PBEsol run on orthorhombic CdAlLi₆Ca₈ (Cmmm) finished: volume per atom = 28.7 Å³/atom
PBEsol run on tetragonal ZnNiRhTa (I4̄m2), at the lattice parameters of TaRhPtZn finished: magnetic moment per atom = 0.00 μB per atom
PET-OMat-S (machine-learned potential) run on tetragonal Ti₂Mn₂CSi₂ (I4/mmm) finished: lowest Γ-point phonon frequency excluding acoustic modes (imaginary reported as negative) = 120.7 cm⁻¹
PBEsol run on orthorhombic Pt₅Hf₃ (Pbam), at the lattice parameters of Hf₃Rh₅ (remark: doubtful: the average over energy may be far from the value at the Fermi level itself, and can even change the other way) finished: density of states N(E) averaged over approximately EF ± 0.4 eV = 0.565 states/eV per atom
LDA run on monoclinic CuAlPt₂W₂ (P2₁/m) finished: density of states N(E) averaged over approximately EF ± 0.4 eV = 0.542 states/eV per atom
rMS-RPBEl run on tetragonal MoSc₂O₆ (I4̄2m) finished: me* = 2.64 mₑ
r²SCAN run on orthorhombic ZrCu₂BeS₄ (Fmm2) finished: volume per atom = 18.4 Å³/atom
HSE06 run on Ba3As2O8 (R-3m) finished: calculated band gap = 6.25 eV
LDA run on rhombohedral Ni₂Ir₂Ru₃ (R3̄m) (remark: doubtful: it includes the strain energy of another functional's geometry) finished: ΔEf = 0.12 eV per atom
PBEsol run on orthorhombic Rb₄F₃Br (Pmmm) (remark: doubtful) finished: hole effective mass mh* harmonically averaged over directions = 1.557 mₑ
HSE06+BSE run on monoclinic LiH₃NBr (P2₁) finished: binding energy of the lowest zero-momentum exciton = 0.917 eV, lowest optically allowed excitonic transition energy = 4.921 eV, refractive index n at 589 nm with electron-hole interaction = 1.800
r²SCAN run on trigonal ordered CuGa₀.₅Al₀.₅O₂ (P3̄m1), biaxially strained by +1.6% in the (0001) plane, cell otherwise fixed finished: me* = 0.55 mₑ
LDA run on orthorhombic GaCd₂AgS₄ (Pmn2₁), -3.6% uniaxial deformation along [001] finished: calculated band gap = 0.97 eV [experiment: unstrained GaCd2AgS4 (Pmn21): band gap 2.28 eV (single crystal, 297 K, optical absorption edge)]
LDA run on RuCl2F6 (R-3) (remark: doubtful: the average over energy may be far from the value at the Fermi level itself, and can even change the other way) finished: density of states N(E) averaged over approximately EF ± 0.2 eV = 0.721 states/eV per atom
HSE06@PBE run on triclinic Mo₂MgCaN₆ (P1), (010) biaxial strain, ε = -1% finished: calculated Eg^dir = 1.093 eV
PBEsol+DMFT run on cubic Fe₄MnTi (F4̄3m) finished: highest long-lived on-site d-electron moment in the paramagnetic (PM) phase = 3.305 μB, largest instantaneous d-shell moment m_inst = 3.527 μB
MACE-MPA-0 (machine-learned potential) run on tetragonal Pd₇VGe₂ (I4/mmm) finished: C44 = 60.66 GPa, νH = 0.336, longitudinal acoustic velocity (polycrystalline average) = 4.608 km s⁻¹, transverse sound velocity vt of the polycrystalline aggregate = 2.288 km s⁻¹, θD^el = 303.4 K
MACE-MPA-0 (machine-learned potential) run on tetragonal Nb₂TaSi₂ (P4/mbm) (remark: without LO-TO splitting) finished: highest Γ-point phonon frequency = 423 cm⁻¹
HSE06 run on orthorhombic SnHgAg₂S₄ (Ama2) finished: calculated Eg^dir = 0.676 eV [experiment: SnHgAg2S4 (wurtzite-stannite, Pmn21): band gap 1.32 eV]
PBEsol run on tetragonal NiPrSi (P4/nmm) finished: density = 7.053 g/cm3, mean NN distance = 2.546 angstrom, lattice constant a = 4.022 angstrom, c = 6.628 angstrom, average of the 4 shortest interatomic distances from the Ni site = 2.337 angstrom
PBE run on tetragonal CoCr₈ScSi₂ (I4₁/amd) finished: lattice constant a = 9.936 angstrom, c = 6.252 angstrom
r²SCAN run on Cs2RbAsF6 (Fm-3m) finished: photon energy at which the absorption coefficient reaches 10 μm⁻¹ = 4.995 eV, reflectance R at λ = 589 nm = 5.804 %, n at 589 nm = 1.635, extinction coefficient κ (λ = 589 nm) = 0.000, n at 193 nm = 1.416, extinction coefficient κ (λ = 193 nm) = 0.002
HSE06 run on hexagonal CuNiSrSi (P6₃mc) finished: calculated band gap = 0.00 eV
LDA run on MgHCl (P63/mmc) finished: hole effective mass mh* harmonically averaged over directions = 0.747 mₑ